With PBEsol, we obtain for Sr2Nb2O7 [Cmc21] an a of 3.950 Å, a cell parameter along the b axis of 26.83 Å, a c of 5.687 Å, a crystal density of 5.213 g/cm³ and a mean nearest-neighbour distance of 2.010 Å. As measured, it has a = 3.933, b = 26.726, c = 5.683 Å (on the paper's own axes) and a density of 5.206 g/cm³ (from XRD lattice parameters).

Calculations on BaCa2Te3 [P-3m1] with PBEsol yield a n∞ (orientational average) of 2.607 and a birefringence n∥ − n⊥ relative to the optic axis of 0.026.